{"formula": "cubic Zn2Ge", "sg": "Fm-3m", "xc": "r2SCAN+D3(BJ)", "heat of formation [eV per atom]": 0.09}
{"formula": "tetragonal ZnAl2SnN4", "sg": "I-42m", "xc": "r2SCAN+SOC", "electron effective mass m* [m₀]": 0.22}
{"formula": "δ-AuSn", "sg": "P63/mmc", "case": "-1% uniaxial strain along [0001]", "xc": "rev-vdW-DF2", "mean atomic volume [Å^3/atom]": 24.0, "experimental value": "unstrained AuSn (P63/mmc): volume = 22.35 Å³/atom (diffraction)"}
{"formula": "Ag3InGa2O6", "sg": "C2/m", "xc": "DFT-PBEsol", "remark": "doubtful", "direction-averaged hole mass mh (harmonic mean) [m₀]": 0.676}
{"formula": "As4S7", "sg": "P-1", "xc": "r2SCAN+D3(BJ)", "theoretical energy band gap [eV]": 0.41}
{"formula": "monoclinic SrGaTaO5", "sg": "C2/c", "xc": "DFT-PBEsol", "bulk modulus B [GPa]": 112}
{"formula": "Ce2O2Te", "sg": "P-3m1", "xc": "DFT-HSE06", "remark": "doubtful", "theoretical energy band gap [eV]": 1.90, "experimental value": "Ce2O2Te (I4/mmm): optical gap = 2.1 eV (roughly, at an unstated temperature, from a diffuse-reflectance Tauc plot, on a powder)"}
{"formula": "Pb2Ge3Si3", "sg": "Amm2", "xc": "mBEEF", "electronic density of states near the Fermi level (within about 0.4 eV) [states/eV per atom]": 0.042}
{"formula": "tetragonal MgSeO4", "sg": "I-4", "xc": "SevenNet-0 (machine-learned potential)", "lowest optical phonon frequency at Γ (imaginary shown as negative) [1/cm]": 95.34}
{"formula": "cubic Sr2ScNbO6", "sg": "Fm-3m", "xc": "BEEF-vdW", "Hill-averaged shear modulus GH [GPa]": 89.98, "polycrystalline Young's modulus (Hill) [GPa]": 223.9, "C11 [GPa]": 286.5, "C12 [GPa]": 75.64, "C44 [GPa]": 80.94}
{"formula": "orthorhombic TiHg", "sg": "Pmma", "xc": "DFT-r2SCAN", "lowest optical phonon frequency at Γ (imaginary shown as negative) [1/cm]": 64.33}
{"formula": "Cs2Pb2STe2", "sg": "C2/m", "xc": "MACE-MPA-0 (machine-learned potential)", "remark": "doubtful: it relaxed to a cell whose proportions differ from the given one's by over 8%", "bulk modulus B [GPa]": 13}